First-principles data

HSE06 hybrid DFT run on MnOF (P41212) (remark: not the ground state) finished: calculated E_gap = 2.16 eV
rSCAN run on Sc4In3N7 (I4/mmm), -0.5% biaxial strain parallel to (001) finished: calculated E_gap = 0.84 eV
DD-r²SCANH run on N (P63/mmc), +2% biaxial strain parallel to (0001) finished: calculated E_gap = 14.57 eV [expt.: N2 (Pa-3): optical gap = 8.5 eV (film, 6 K, VUV absorption)]
HSE06 hybrid DFT run on La6SiPb2 (Amm2) finished: E_f = -0.63 eV per atom